Calculated properties

SbBO3 (space group Cc) by r2SCAN+rVV10 and r2SCAN -> longitudinal e_max 1.05 C m⁻², maximum d_33 over all directions 49.8 pC/N, highest shear-mode piezoelectric charge coefficient 46.2 pC/N, absolute hydrostatic piezoelectric constant d_h 36.4 pC/N, largest longitudinal piezoelectric voltage constant 489 mV m/N, max. thickness-mode k² 42.2 %
Nb2Ir2InSb (space group I-42d) by r2SCAN + SOC (remark: The undoped crystal's own electrons and holes change the coefficient by 10 μV/K or more up to 10¹⁸ per cm³ at 600 K and up to 10¹⁹ at 900 K, and the second set's often at heavier doping and lower temperature too. Those values, of which some even have their sign reversed, hang on the gap, and on giving electrons and holes the same relaxation time. HSE06 gives these bands a gap of 1.00 eV) -> Seebeck coefficient at zero doping and T = 300 K -126 μV/K, Seebeck coefficient at zero doping and T = 600 K -86 μV/K, Seebeck coefficient at zero doping and T = 900 K -106 μV/K
Sc6MoO12 (space group R-3) by r²SCAN -> shortest Mo–O distance 1.92 Å, shortest Sc–O distance 2.03 Å
Ca2BiCrO6 (space group P21/m), at 300 K by r2SCAN+U -> κ_L ∥ a (within one 100 nm grain) 2.4 W m⁻¹ K⁻¹, lattice thermal conductivity along the b axis within a single 100 nm grain 3.0 W m⁻¹ K⁻¹, c-axis κ_ph within one 100 nm crystallite 2.6 W m⁻¹ K⁻¹
GeSe (germanium selenide) (space group R3m) by r²SCAN -> average longitudinal optical (LO) phonon energy 23 meV
K2PbP4O12 (space group I-4) by r²SCAN -> phonon contribution to the Helmholtz free energy (T = 50 K) 87 meV/atom, phonon contribution to the Helmholtz free energy (T = 100 K) 84 meV/atom, phonon contribution to the Helmholtz free energy (T = 200 K) 73 meV/atom, phonon contribution to the Helmholtz free energy (T = 298 K) 55 meV/atom, phonon contribution to the Helmholtz free energy (T = 600 K) -32 meV/atom, phonon contribution to the Helmholtz free energy (T = 1000 K) -199 meV/atom
anatase hafnia by r²SCAN -> static dielectric constant 12.7 [measured: HfO2 (phase not stated): static permittivity = 25 (bulk value)]
BaZnGe (space group P6_3/mmc) by r²SCAN -> mean linear CTE at 300 K 15.0 ppm/°C, full-QHA average linear expansion coefficient α at 300 K 16.1 ppm/°C, mode-averaged Grüneisen parameter ⟨γ⟩ at T = 300 K 1.37, (∂P/∂T)_V at 300 K 2.0 MPa/K, zero-point lattice expansion ΔV/V 0.39 % of volume, equilibrium volume at 300 K 28.03 Å^3/atom [measured: volume = 27.68 Å³/atom (diffraction)]
zeta-V2O5 (space group C2/m), at 300 K by r²SCAN -> 50% thermal conductivity accumulation frequency at 100 nm grain size 87 cm^-1, 90% thermal conductivity accumulation frequency at 100 nm grain size 376 cm^-1
zircon-type cerium(IV) silicate, absolute temperature 600 K by r²SCAN -> lattice component of thermal conductivity (κ_l) 5.5 W m⁻¹ K⁻¹, lattice contribution to thermal conductivity in the isotopically pure limit 5.5 W m⁻¹ K⁻¹, phonon thermal conductivity for a grain size of 100 nm 4.4 W m⁻¹ K⁻¹, lattice thermal diffusivity (D_lat) 1.9 mm²/s, isochoric heat capacity per unit volume 2.92 MJ/(m³ K), heat-capacity-weighted anharmonic phonon linewidth as a percentage of frequency 2.6
ZnIrTaO6 (space group P4_2nm), absolute temperature 300 K by r²SCAN -> κ_L ∥ a (within one 100 nm grain) 3.9 W m⁻¹ K⁻¹, lattice thermal conductivity along the b axis within a single 100 nm grain 3.9 W m⁻¹ K⁻¹, c-axis κ_ph within one 100 nm crystallite 3.3 W m⁻¹ K⁻¹
NaCa3RuO6 (space group R-3c) by r²SCAN -> ΔE_hull 0.0 meV/atom, atomisation energy per atom 5.25 eV per atom, density 4.15 g/cm³
SrAs3 (strontium triarsenide) (space group C2/m) by r2SCAN + SOC (remark: The undoped crystal's own electrons and holes change the coefficient by 10 μV/K or more up to 10²⁰ per cm³ at 300 K, up to 10²⁰ at 600 K and up to 10²⁰ at 900 K, and the second set's often at heavier doping and lower temperature too. Those values, of which some even have their sign reversed, hang on the overlap, and on giving electrons and holes the same relaxation time. r2SCAN can close a real gap) -> ratio of electrical conductivity to relaxation time along the highest-conductivity axis at 300 K without doping 33 ×10¹⁸ per Ω m s, ratio of electrical conductivity to relaxation time along the highest-conductivity axis at 600 K without doping 39 ×10¹⁸ per Ω m s, ratio of electrical conductivity to relaxation time along the highest-conductivity axis at 900 K without doping 48 ×10¹⁸ per Ω m s, intrinsic conductivity per relaxation time σ/τ at 300 K along the second most conductive axis 14 ×10¹⁸ per Ω m s, intrinsic conductivity per relaxation time σ/τ at 600 K along the second most conductive axis 17 ×10¹⁸ per Ω m s, intrinsic conductivity per relaxation time σ/τ at 900 K along the second most conductive axis 21 ×10¹⁸ per Ω m s
NiMnO2F2 (space group P2/c) by r2SCAN+U -> u_rms(O) along a at 298 K 0.075 Å, b-axis RMS displacement of O at 298 K 0.076 Å, 298 K rms displacement ⟨u_c²⟩^(1/2) of oxygen atoms 0.066 Å, u_rms(F) along a at 298 K 0.086 Å, b-axis RMS displacement of F at 298 K 0.079 Å, 298 K rms displacement ⟨u_c²⟩^(1/2) of fluorine atoms 0.080 Å
KSb2(PO4)(SO4)2 (space group P-1), hole transport by HSE06 + SOC -> max. power factor/τ (T = 300 K) 9.2 ×10¹⁰ W/(m K² s), max. power factor/τ (T = 600 K) 11 ×10¹⁰ W/(m K² s), max. power factor/τ (T = 900 K) 12 ×10¹⁰ W/(m K² s)
CdS (cadmium sulphide) (space group R3m) by r2SCAN and r2SCAN+rVV10 -> static dielectric constant 8.8 [measured: CdS (P63mc): static permittivity = 9.4 (low frequency)]
ZrCuSiAs-type LaMnAsO (space group P4/nmm), at 600 K by r²SCAN -> third- to second-order force ratio F_3/F_2 in percent at classical thermal displacements 24, four-phonon percentage of the total scattering rate of heat-carrying phonons 11, percentage contribution of tunneling to thermal conductivity 3
LaTe2 (lanthanum ditelluride) (space group Pma2) by HSE06 + SOC -> intrinsic carrier concentration n_i at T = 300 K 2.5e+19 cm⁻³, intrinsic carrier concentration n_i at T = 600 K 5.9e+19 cm⁻³, intrinsic carrier concentration n_i at T = 900 K 1.1e+20 cm⁻³
GeO2 (germania) (space group I-42d), absolute temperature 300 K by r²SCAN -> lattice component of thermal conductivity (κ_l) 10 W m⁻¹ K⁻¹, lattice contribution to thermal conductivity in the isotopically pure limit 11 W m⁻¹ K⁻¹, phonon thermal conductivity for a grain size of 100 nm 7.5 W m⁻¹ K⁻¹, lattice thermal diffusivity (D_lat) 5.8 mm²/s, isochoric heat capacity per unit volume 1.81 MJ/(m³ K), heat-capacity-weighted anharmonic phonon linewidth as a percentage of frequency 1.6 [measured: GeO2 (P42/mnm): thermal conductivity = 52.9 W/(m K) (film, 1100 nm, along c, 300 K, time-domain thermoreflectance)]
Cu2MgSiTe4 (space group I-42m) by HSE06 + SOC -> intrinsic carrier concentration n_i at T = 900 K 1.3e+16 cm⁻³
Ba2Bi2O5 (space group P2_1/c) by r²SCAN -> phonon contribution to the Helmholtz free energy (T = 50 K) 41 meV/atom, phonon contribution to the Helmholtz free energy (T = 100 K) 37 meV/atom, phonon contribution to the Helmholtz free energy (T = 200 K) 18 meV/atom, phonon contribution to the Helmholtz free energy (T = 298 K) -11 meV/atom, phonon contribution to the Helmholtz free energy (T = 600 K) -139 meV/atom, phonon contribution to the Helmholtz free energy (T = 1000 K) -366 meV/atom
rock-salt MgS (space group Fm-3m) by r²SCAN -> phonon contribution to the Helmholtz free energy (T = 50 K) 42 meV/atom, phonon contribution to the Helmholtz free energy (T = 100 K) 41 meV/atom, phonon contribution to the Helmholtz free energy (T = 200 K) 29 meV/atom, phonon contribution to the Helmholtz free energy (T = 298 K) 8 meV/atom, phonon contribution to the Helmholtz free energy (T = 600 K) -99 meV/atom, phonon contribution to the Helmholtz free energy (T = 1000 K) -299 meV/atom
ZnCr2O7 (zinc dichromate) (space group P2_1) by r²SCAN -> peak center of the strongest Raman line 988 cm^-1, area % of the strongest Raman peak 13, scattering efficiency of the strongest Raman line 220 ×10⁻⁹ per cm per sr, total Raman efficiency S_tot 1700 ×10⁻⁹ per cm per sr, average electronic permittivity ε_el 3.33
BiAlO3 (space group Pcca), absolute temperature 300 K by r²SCAN -> third- to second-order force ratio F_3/F_2 in percent at classical thermal displacements 14, four-phonon percentage of the total scattering rate of heat-carrying phonons 11, percentage contribution of tunneling to thermal conductivity 11